Formula; Symmetry; System; Functional; Remark; Highest-frequency Γ mode without LO–TO splitting [cm-1]; experiment
CrRh2; P63/mmc, #194; -1% (11-20) biaxial strain; DFT-PBEsol; without LO-TO splitting; 354; -
CsAgHfF6; P312, #149; -; DFT-HSE06; without LO-TO splitting; 576; -
ordered Rb0.5K0.5ZnAs; P-3m1, #164; -; DFT-PBEsol; without LO-TO splitting; 239; -
Ti4N3; Cmmm; -0.75% uniaxial strain along [010]; DFT-r2SCAN; without LO-TO splitting; 632; -
Rb3CdH5; I4/mcm, #140; -; DFT-r2SCAN; without LO-TO splitting; 1432; -
Cu2ZnSnS4; I-42m; -; DFT-r2SCAN; without LO-TO splitting; 349; Cu2ZnSnS4 (I-4): highest zone-centre phonon 352 cm⁻¹ (single crystal, polarised Raman scattering)
Co3Ag2Ru3; P3m1, #156; constrained to the Co3Ag2Cu3 lattice; DFT-r2SCAN; without LO-TO splitting; 315; -
Cd2Mg2SSe3; P3m1; -; DFT (LDA); without LO-TO splitting; 359; -
Fr2ZnH4; I4/mmm; -; DFT-PBEsol; without LO-TO splitting; 1291; -
RbTaSCl4; C2, #5; -; DFT-PBEsol; without LO-TO splitting; 464; -
Al5B2P2Sb5; R3m; -; PET-MAD-S 1.6 (machine-learned potential); without LO-TO splitting; 627; -
Cs2VMnF6; Fm-3m, #225; -; DFT-HSE06; without LO-TO splitting; 436; -
LiYSe2; R3m, #160; -; SG4; without LO-TO splitting; 273; -
Pb6CdTe7; I4/mmm, #139; -; DFT-PBEsol; without LO-TO splitting; 130; -
Rh2Fe3; I4/mmm, #139; -; DFT-r2SCAN; without LO-TO splitting; 280; -
Ti6HfAl; P-6m2, #187; -0.5% (0001) biaxial strain; DFT-PBEsol; without LO-TO splitting; 290; -